Simulation summary

At the Boltzmann equation in r²SCAN+rVV10 level, KTlGa2Te3 [C2/m] shows a wave-like tunneling fraction of the lattice thermal conductivity at 300 K from the Boltzmann transport equation with r2SCAN of 25.98 %, a highest-to-lowest directional ratio of lattice thermal conductivity κl at 300 K obtained by solving the BTE with r2SCAN force constants of 1.76, a lattice thermal conductivity along the least conductive direction at 300 K (BTE, r2SCAN) of 0.40 W/m·K, a mean relative spectral width of the phonon modes at 300 K from Boltzmann transport theory at the r²SCAN level of 5.31 % and a mean phonon thermal conductivity κph at 300 K calculated using r2SCAN with van der Waals corrections of 0.53 W/m·K.
At the Boltzmann equation in r²SCAN+rVV10 level, Ca1 Sc2 Se4 [P2/m] shows a wave-like tunneling fraction of the lattice thermal conductivity at 300 K from the Boltzmann transport equation with r2SCAN of 2.93 %, a highest-to-lowest directional ratio of lattice thermal conductivity κl at 300 K obtained by solving the BTE with r2SCAN force constants of 2.17, a lattice thermal conductivity along the least conductive direction at 300 K (BTE, r2SCAN) of 3.57 W/m·K, a mean relative spectral width of the phonon modes at 300 K from Boltzmann transport theory at the r²SCAN level of 1.26 % and an orientation-averaged phonon thermal conductivity at 300 K from r²SCAN Boltzmann transport calculations of 5.90 W/m·K.
At the Boltzmann equation in r²SCAN level, PtS [P42/m] shows a wave-like tunneling fraction of the lattice thermal conductivity at 300 K from the Boltzmann transport equation with r2SCAN of 0.30 %, a highest-to-lowest directional ratio of lattice thermal conductivity κl at 300 K obtained by solving the BTE with r2SCAN force constants of 1.11, a lattice thermal conductivity along the least conductive direction at 300 K (BTE, r2SCAN) of 29.85 W/m·K, a mode-averaged phonon linewidth normalized by frequency at 300 K with the r2SCAN meta-GGA of 0.1 % and an average κL (r2SCAN, 300 K) of 32.06 W/m·K.
According to Boltzmann equation in r²SCAN, 6H-aluminium arsenide has a wave-like tunneling fraction of the lattice thermal conductivity at 300 K from the Boltzmann transport equation with r2SCAN of 0.25 %, a highest-to-lowest directional ratio of lattice thermal conductivity κl at 300 K obtained by solving the BTE with r2SCAN force constants of 1.51, a lattice thermal conductivity along the least conductive direction at 300 K (BTE, r2SCAN) of 53.74 W/m·K, a mean relative spectral width of the phonon modes at 300 K from Boltzmann transport theory at the r²SCAN level of 0.27 % and an average κL (r2SCAN, 300 K) of 71.9 W/m·K. Experiment gives AlAs (F-43m) a thermal conductivity of 84 W/(m K) (bulk, approximate value).
At the Boltzmann equation in r²SCAN+rVV10 level, Al6 Sb4 Te3 [Cc] shows a wave-like tunneling fraction of the lattice thermal conductivity at 300 K from the Boltzmann transport equation with r2SCAN of 1.83 %, a lattice thermal conductivity anisotropy κ_max/κ_min at 300 K (dispersion-corrected r2SCAN) of 2.2, a κ_lat along the lowest-conductivity axis (T = 300 K, r2SCAN+rVV10) of 4.05 W/m·K, a mean phonon Γ/ω (r2SCAN+vdW, 300 K) of 0.4 % and an orientation-averaged phonon thermal conductivity at 300 K from r²SCAN Boltzmann transport calculations of 6.77 W/m·K.
At the Boltzmann equation in r²SCAN level, ZnGeAs2 [Pna21] shows a wave-like tunneling fraction of the lattice thermal conductivity at 300 K from the Boltzmann transport equation with r2SCAN of 1.17 %, a highest-to-lowest directional ratio of lattice thermal conductivity κl at 300 K obtained by solving the BTE with r2SCAN force constants of 1.03, a lattice thermal conductivity along the least conductive direction at 300 K (BTE, r2SCAN) of 16.45 W/m·K, a mean relative spectral width of the phonon modes at 300 K from Boltzmann transport theory at the r²SCAN level of 0.70 % and an average κL (r2SCAN, 300 K) of 16.7 W/m·K. As measured, ZnGeAs2 (chalcopyrite, I-42d) has a thermal conductivity of 0.114 W/(cm K), or 11.4 W/(m K).
According to Boltzmann equation in r²SCAN, Ag1 Na1 O8 Sc2 Zn4 [P63/mmc] has a wave-like tunneling fraction of the lattice thermal conductivity at 300 K from the Boltzmann transport equation with r2SCAN of 2.89 %, a mode-averaged phonon linewidth normalized by frequency at 300 K with the r2SCAN meta-GGA of 1.4 % and an orientation-averaged phonon thermal conductivity at 300 K from r²SCAN Boltzmann transport calculations of 11.10 W/m·K.
At the Boltzmann equation in r²SCAN+rVV10 level, V2O5 (divanadium pentoxide) [C2/m] shows a wave-like tunneling fraction of the lattice thermal conductivity at 300 K from the Boltzmann transport equation with r2SCAN of 4.00 %, a highest-to-lowest directional ratio of lattice thermal conductivity κl at 300 K obtained by solving the BTE with r2SCAN force constants of 2.98, a lattice thermal conductivity along the least conductive direction at 300 K (BTE, r2SCAN) of 3.94 W/m·K, a mean relative spectral width of the phonon modes at 300 K from Boltzmann transport theory at the r²SCAN level of 2.50 % and an orientation-averaged phonon thermal conductivity at 300 K from r²SCAN Boltzmann transport calculations of 7.46 W/m·K. When V2O5 (Pmmn) is measured, the thermal conductivity is 4.4 W/(m K) (298 K).
According to Boltzmann equation in r²SCAN, Sc2(CN2)3 (scandium carbodiimide) [R-3c] has a wave-like tunneling fraction of the lattice thermal conductivity at 300 K from the Boltzmann transport equation with r2SCAN of 9.68 %, a highest-to-lowest directional ratio of lattice thermal conductivity κl at 300 K obtained by solving the BTE with r2SCAN force constants of 1.64, a lattice thermal conductivity along the least conductive direction at 300 K (BTE, r2SCAN) of 4.06 W/m·K, a mean relative spectral width of the phonon modes at 300 K from Boltzmann transport theory at the r²SCAN level of 2.22 % and an average κL (r2SCAN, 300 K) of 4.9 W/m·K.
According to Boltzmann equation in r²SCAN+rVV10, LiIn3GaP3TeS [C2] has a wave-like tunneling fraction of the lattice thermal conductivity at 300 K from the Boltzmann transport equation with r2SCAN of 1.42 %, a lattice thermal conductivity anisotropy κ_max/κ_min at 300 K (dispersion-corrected r2SCAN) of 4.4, a κ_lat along the lowest-conductivity axis (T = 300 K, r2SCAN+rVV10) of 2.53 W/m·K, a mean phonon Γ/ω (r2SCAN+vdW, 300 K) of 0.7 % and an orientation-averaged phonon thermal conductivity at 300 K from r²SCAN Boltzmann transport calculations of 8.17 W/m·K.
At the Boltzmann equation in r²SCAN level, CuHg2GaS4 [I-4] shows a wave-like tunneling fraction of the lattice thermal conductivity at 300 K from the Boltzmann transport equation with r2SCAN of 11.10 %, a highest-to-lowest directional ratio of lattice thermal conductivity κl at 300 K obtained by solving the BTE with r2SCAN force constants of 1.02, a lattice thermal conductivity along the least conductive direction at 300 K (BTE, r2SCAN) of 0.91 W/m·K, a mean relative spectral width of the phonon modes at 300 K from Boltzmann transport theory at the r²SCAN level of 3.70 %, an orientation-averaged phonon thermal conductivity at 300 K from r²SCAN Boltzmann transport calculations of 0.92 W/m·K and a direction-averaged κL (r2SCAN, 300 K, 20 nm grains) of 0.48 W/m·K.
According to Boltzmann equation in r²SCAN, Na1 O2 Ta1 [P21/m] has a wave-like tunneling fraction of the lattice thermal conductivity at 300 K from the Boltzmann transport equation with r2SCAN of 1.00 %, a highest-to-lowest directional ratio of lattice thermal conductivity κl at 300 K obtained by solving the BTE with r2SCAN force constants of 4.97, a lattice thermal conductivity along the least conductive direction at 300 K (BTE, r2SCAN) of 5.63 W/m·K, a mean relative spectral width of the phonon modes at 300 K from Boltzmann transport theory at the r²SCAN level of 1.30 % and an average κL (r2SCAN, 300 K) of 17.3 W/m·K.
At the Boltzmann equation in r²SCAN+rVV10 level, Co2 Se4 Zn1 [P3m1] shows a wave-like tunneling fraction of the lattice thermal conductivity at 300 K from the Boltzmann transport equation with r2SCAN of 2.00 % and a mean relative spectral width of the phonon modes at 300 K from Boltzmann transport theory at the r²SCAN level of 1.70 %.
At the Boltzmann equation in r²SCAN level, beta-hafnium oxyphosphate shows a wave-like tunneling fraction of the lattice thermal conductivity at 300 K from the Boltzmann transport equation with r2SCAN of 6.00 %, a highest-to-lowest directional ratio of lattice thermal conductivity κl at 300 K obtained by solving the BTE with r2SCAN force constants of 1.51, a lowest directional κL at 300 K (r2SCAN) of 5.10 W/m·K, a mean relative spectral width of the phonon modes at 300 K from Boltzmann transport theory at the r²SCAN level of 1.70 % and an orientation-averaged phonon thermal conductivity at 300 K from r²SCAN Boltzmann transport calculations of 5.99 W/m·K.
At the Boltzmann equation in r²SCAN level, ternary skutterudite Ge3Ir2Se3 shows a wave-like tunneling fraction of the lattice thermal conductivity at 300 K from the Boltzmann transport equation with r2SCAN of 2.22 %, a highest-to-lowest directional ratio of lattice thermal conductivity κl at 300 K obtained by solving the BTE with r2SCAN force constants of 1.06, a lattice thermal conductivity along the least conductive direction at 300 K (BTE, r2SCAN) of 9.37 W/m·K, a mean relative spectral width of the phonon modes at 300 K from Boltzmann transport theory at the r²SCAN level of 0.35 % and an orientation-averaged phonon thermal conductivity at 300 K from r²SCAN Boltzmann transport calculations of 9.76 W/m·K.
At the Boltzmann equation in r²SCAN+D4 level, 2H-molybdenum(IV) telluride shows a wave-like tunneling fraction of the lattice thermal conductivity at 300 K from the Boltzmann transport equation with r2SCAN of 0.11 %, an orientation-averaged phonon thermal conductivity at 300 K from r²SCAN Boltzmann transport calculations of 18.41 W/m·K, a mean relative spectral width of the phonon modes at 300 K from Boltzmann transport theory at the r²SCAN level of 0.40 %, a lattice thermal conductivity along the least conductive direction at 300 K (BTE, r2SCAN) of 2.01 W/m·K and a highest-to-lowest directional ratio of lattice thermal conductivity κl at 300 K obtained by solving the BTE with r2SCAN force constants of 13.26. Experimentally, it has a thermal conductivity of 2.5 W/(m K) (single crystal, along c, 300 K, TDTR).
At the Boltzmann equation in r²SCAN+rVV10 level, CsKSb [R-3m] shows a wave-like tunneling fraction of the lattice thermal conductivity at 300 K from the Boltzmann transport equation with r2SCAN of 19.26 %, a highest-to-lowest directional ratio of lattice thermal conductivity κl at 300 K obtained by solving the BTE with r2SCAN force constants of 1.27, a lattice thermal conductivity along the least conductive direction at 300 K (BTE, r2SCAN) of 0.43 W/m·K, a mean relative spectral width of the phonon modes at 300 K from Boltzmann transport theory at the r²SCAN level of 7.19 % and a mean phonon thermal conductivity κph at 300 K calculated using r2SCAN with van der Waals corrections of 0.50 W/m·K.
At the Boltzmann equation in r²SCAN level, Cs2PbGe [I41/a] shows a wave-like tunneling fraction of the lattice thermal conductivity at 300 K from the Boltzmann transport equation with r2SCAN of 43.00 %, a highest-to-lowest directional ratio of lattice thermal conductivity κl at 300 K obtained by solving the BTE with r2SCAN force constants of 1.15, a lattice thermal conductivity along the least conductive direction at 300 K (BTE, r2SCAN) of 0.19 W/m·K, a mean relative spectral width of the phonon modes at 300 K from Boltzmann transport theory at the r²SCAN level of 5.70 % and an average κL (r2SCAN, 300 K) of 0.20 W/m·K.
According to Boltzmann equation in r²SCAN, half-Heusler YPdBi [F-43m] has a wave-like tunneling fraction of the lattice thermal conductivity at 300 K from the Boltzmann transport equation with r2SCAN of 0.51 %, a highest-to-lowest directional ratio of lattice thermal conductivity κl at 300 K obtained by solving the BTE with r2SCAN force constants of 1.00, a lattice thermal conductivity along the least conductive direction at 300 K (BTE, r2SCAN) of 6.05 W/m·K, a mode-averaged phonon linewidth normalized by frequency at 300 K with the r2SCAN meta-GGA of 0.8 % and an average κL (r2SCAN, 300 K) of 6.05 W/m·K.
According to Boltzmann equation in r²SCAN, Li2Si2O5 (LS2) [Aem2] has a wave-like tunneling fraction of the lattice thermal conductivity at 300 K from the Boltzmann transport equation with r2SCAN of 4.32 %, a ratio of the largest to the smallest principal lattice thermal conductivity at 300 K calculated with r2SCAN of 1.6, a lowest directional κL at 300 K (r2SCAN) of 9.04 W/m·K, a mode-averaged phonon linewidth normalized by frequency at 300 K with the r2SCAN meta-GGA of 1.3 % and an orientation-averaged phonon thermal conductivity at 300 K from r²SCAN Boltzmann transport calculations of 11.37 W/m·K.
At the Boltzmann equation in r²SCAN level, Sc2SeS2 [Immm] shows a wave-like tunneling fraction of the lattice thermal conductivity at 300 K from the Boltzmann transport equation with r2SCAN of 1.46 %, a highest-to-lowest directional ratio of lattice thermal conductivity κl at 300 K obtained by solving the BTE with r2SCAN force constants of 1.68, a lattice thermal conductivity along the least conductive direction at 300 K (BTE, r2SCAN) of 7.47 W/m·K, a mean relative spectral width of the phonon modes at 300 K from Boltzmann transport theory at the r²SCAN level of 1.35 % and an orientation-averaged phonon thermal conductivity at 300 K from r²SCAN Boltzmann transport calculations of 9.93 W/m·K.
According to Boltzmann equation in r²SCAN, Be1 Ga2 Ge1 N4 [Pc] has a wave-like tunneling fraction of the lattice thermal conductivity at 300 K from the Boltzmann transport equation with r2SCAN of 0.24 %, a highest-to-lowest directional ratio of lattice thermal conductivity κl at 300 K obtained by solving the BTE with r2SCAN force constants of 1.14, a lattice thermal conductivity along the least conductive direction at 300 K (BTE, r2SCAN) of 61.86 W/m·K, a mean relative spectral width of the phonon modes at 300 K from Boltzmann transport theory at the r²SCAN level of 0.27 % and an average κL (r2SCAN, 300 K) of 67.2 W/m·K.
At the Boltzmann equation in r²SCAN+rVV10 level, Al2WSiON4 [P63mc] shows a wave-like tunneling fraction of the lattice thermal conductivity at 300 K from the Boltzmann transport equation with r2SCAN of 0.07 %, a lattice thermal conductivity anisotropy κ_max/κ_min at 300 K (dispersion-corrected r2SCAN) of 20.1, a lattice thermal conductivity along the least conductive direction at 300 K (BTE, r2SCAN) of 9.54 W/m·K, a mean phonon Γ/ω (r2SCAN+vdW, 300 K) of 0.2 % and an orientation-averaged phonon thermal conductivity at 300 K from r²SCAN Boltzmann transport calculations of 130.95 W/m·K.
According to Boltzmann equation in r²SCAN+rVV10, As2 Cu1 Ga3 Te2 [P-4m2] has a wave-like tunneling fraction of the lattice thermal conductivity at 300 K from the Boltzmann transport equation with r2SCAN of 0.48 %, a highest-to-lowest directional ratio of lattice thermal conductivity κl at 300 K obtained by solving the BTE with r2SCAN force constants of 1.58, a lattice thermal conductivity along the least conductive direction at 300 K (BTE, r2SCAN) of 9.88 W/m·K, a mean relative spectral width of the phonon modes at 300 K from Boltzmann transport theory at the r²SCAN level of 0.69 % and a mean phonon thermal conductivity κph at 300 K calculated using r2SCAN with van der Waals corrections of 13.7 W/m·K.
According to Boltzmann equation in r²SCAN, Sn1 Te3 Zr1 [R-3] has a wave-like tunneling fraction of the lattice thermal conductivity at 300 K from the Boltzmann transport equation with r2SCAN of 32.46 %, a highest-to-lowest directional ratio of lattice thermal conductivity κl at 300 K obtained by solving the BTE with r2SCAN force constants of 1.03, a lattice thermal conductivity along the least conductive direction at 300 K (BTE, r2SCAN) of 0.63 W/m·K, a mean relative spectral width of the phonon modes at 300 K from Boltzmann transport theory at the r²SCAN level of 6.79 % and an orientation-averaged phonon thermal conductivity at 300 K from r²SCAN Boltzmann transport calculations of 0.64 W/m·K.
According to Boltzmann equation in r²SCAN, ZnPtF6 [R-3] has a wave-like tunneling fraction of the lattice thermal conductivity at 300 K from the Boltzmann transport equation with r2SCAN of 4.44 %, a highest-to-lowest directional ratio of lattice thermal conductivity κl at 300 K obtained by solving the BTE with r2SCAN force constants of 1.43, a lattice thermal conductivity along the least conductive direction at 300 K (BTE, r2SCAN) of 5.99 W/m·K, a mean relative spectral width of the phonon modes at 300 K from Boltzmann transport theory at the r²SCAN level of 2.74 % and an average κL (r2SCAN, 300 K) of 6.9 W/m·K.
At the Boltzmann equation in r²SCAN+rVV10 level, CuCdAuSiTe4 [Pc] shows a wave-like tunneling fraction of the lattice thermal conductivity at 300 K from the Boltzmann transport equation with r2SCAN of 26.40 %, a highest-to-lowest directional ratio of lattice thermal conductivity κl at 300 K obtained by solving the BTE with r2SCAN force constants of 1.62, a lattice thermal conductivity along the least conductive direction at 300 K (BTE, r2SCAN) of 0.33 W/m·K, a mean relative spectral width of the phonon modes at 300 K from Boltzmann transport theory at the r²SCAN level of 6.08 % and an orientation-averaged phonon thermal conductivity at 300 K from r²SCAN Boltzmann transport calculations of 0.42 W/m·K.
At the Boltzmann equation in r²SCAN level, tetragonal tantalum oxide phosphate shows a wave-like tunneling fraction of the lattice thermal conductivity at 300 K from the Boltzmann transport equation with r2SCAN of 2.00 %, a highest-to-lowest directional ratio of lattice thermal conductivity κl at 300 K obtained by solving the BTE with r2SCAN force constants of 1.42, a lattice thermal conductivity along the least conductive direction at 300 K (BTE, r2SCAN) of 8.97 W/m·K, a mean relative spectral width of the phonon modes at 300 K from Boltzmann transport theory at the r²SCAN level of 1.30 % and an average κL (r2SCAN, 300 K) of 11.48 W/m·K.
According to Boltzmann equation in r²SCAN, Bi2 O7 Y2 [P21] has a wave-like tunneling fraction of the lattice thermal conductivity at 300 K from the Boltzmann transport equation with r2SCAN of 58.83 %, a highest-to-lowest directional ratio of lattice thermal conductivity κl at 300 K obtained by solving the BTE with r2SCAN force constants of 1.26, a lattice thermal conductivity along the least conductive direction at 300 K (BTE, r2SCAN) of 0.92 W/m·K, a mean relative spectral width of the phonon modes at 300 K from Boltzmann transport theory at the r²SCAN level of 4.41 % and an orientation-averaged phonon thermal conductivity at 300 K from r²SCAN Boltzmann transport calculations of 1.04 W/m·K.
At the Boltzmann equation in r²SCAN+rVV10 level, Bi1 Sb1 Te3 [R3m] shows a wave-like tunneling fraction of the lattice thermal conductivity at 300 K from the Boltzmann transport equation with r2SCAN of 7.56 %, a highest-to-lowest directional ratio of lattice thermal conductivity κl at 300 K obtained by solving the BTE with r2SCAN force constants of 2.95, a lattice thermal conductivity along the least conductive direction at 300 K (BTE, r2SCAN) of 0.63 W/m·K, a mean relative spectral width of the phonon modes at 300 K from Boltzmann transport theory at the r²SCAN level of 2.77 % and an orientation-averaged phonon thermal conductivity at 300 K from r²SCAN Boltzmann transport calculations of 1.44 W/m·K. Experiment gives Bi1 Sb1 Te3 (R-3m) a thermal conductivity of 1 W/(m K) (lattice part, p-type).
At the Boltzmann equation in r²SCAN level, YAgO2 [P21/c] shows a wave-like tunneling fraction of the lattice thermal conductivity at 300 K from the Boltzmann transport equation with r2SCAN of 11.41 %, a highest-to-lowest directional ratio of lattice thermal conductivity κl at 300 K obtained by solving the BTE with r2SCAN force constants of 1.68, a lattice thermal conductivity along the least conductive direction at 300 K (BTE, r2SCAN) of 2.59 W/m·K, a mean relative spectral width of the phonon modes at 300 K from Boltzmann transport theory at the r²SCAN level of 2.97 % and an orientation-averaged phonon thermal conductivity at 300 K from r²SCAN Boltzmann transport calculations of 3.74 W/m·K.
According to Boltzmann equation in r²SCAN+rVV10, As4 Si1 Sr4 [P-43n] has a wave-like tunneling fraction of the lattice thermal conductivity at 300 K from the Boltzmann transport equation with r2SCAN of 20.70 %, a highest-to-lowest directional ratio of lattice thermal conductivity κl at 300 K obtained by solving the BTE with r2SCAN force constants of 1.00, a lattice thermal conductivity along the least conductive direction at 300 K (BTE, r2SCAN) of 2.24 W/m·K, a mean relative spectral width of the phonon modes at 300 K from Boltzmann transport theory at the r²SCAN level of 1.17 % and a mean phonon thermal conductivity κph at 300 K calculated using r2SCAN with van der Waals corrections of 2.2 W/m·K.